AgCuGa (P3m1) | PET-OMat-S (machine-learned potential) (remark: without LO-TO splitting) | highest Γ-point phonon frequency: 191 1/cm
KSnAs (P63mc, hexagonal) | PBEsol (remark: without LO-TO splitting) | highest Γ-point phonon frequency: 216 1/cm
wurtzite beryllia (P63mc, hexagonal), -1% (0001) biaxial strain | PBE | calculated direct band gap: 7.597 eV; vs measured: unstrained BeO (P63mc): band gap 10.6 eV
Zr3TiC4 (Pm-3m, cubic) | PET-OMAD-S (machine-learned potential) | incompressibility: 216 GPa
TiW3 (P4/mmm) | PBEsol | average volume per atom: 15.5 Å³/atom
zinc blende ZnS (F-43m, cubic) | PBEsol | Poisson's ratio (Voigt–Reuss–Hill average): 0.307 | isotropic aggregate V_P: 5.465 km s⁻¹ | transverse acoustic velocity v_T in polycrystalline form: 2.883 km s⁻¹ | θ_D from the mean sound velocity: 358.1 K; vs measured: Poisson's ratio 0.29 (sphalerite, CVD material), longitudinal speed of sound 5.4 km/s (from the elastic moduli and density), transverse speed of sound 2.56 km/s (sphalerite, mean value for mineral), Debye temperature 339 K (zincblende, calorimetric, low-temperature limit)
CaZn2As2 (P-3m1, trigonal) | PBEsol | lowest zone-centre optic mode frequency (negative when imaginary): 60.96 1/cm | average lattice thermal conductivity at 300 K: 4.514 W/mK | phonon thermal conductivity perpendicular to the c-axis at 300 K: 5.357 W/mK | κ_L along the c axis at 300 K: 2.830 W/mK | lattice thermal conductivity (κ_xx + κ_yy + κ_zz)/3 at 300 K with one isotope per element: 4.559 W/mK
alpha-germanium monotelluride, -2% (0001) biaxial strain | PBEsol | C44: 47.60 GPa | E_strained − E_unstrained: 6.990 meV atom⁻¹ | average of the two in-plane principal stresses (tension taken as positive): -2.168 GPa | Poisson's ratio (Voigt–Reuss–Hill average): 0.199 | isotropic aggregate V_P: 3.754 km s⁻¹ | transverse acoustic velocity v_T in polycrystalline form: 2.302 km s⁻¹; vs measured: unstrained GeTe (R3m): longitudinal speed of sound 3437 m/s, transverse speed of sound 1.8 km/s (polycrystal, resonant ultrasound spectroscopy); unstrained GeTe (rhombohedral, R3m): Poisson's ratio 0.25 (ceramic, 300 K, derived from ultrasonic sound velocities)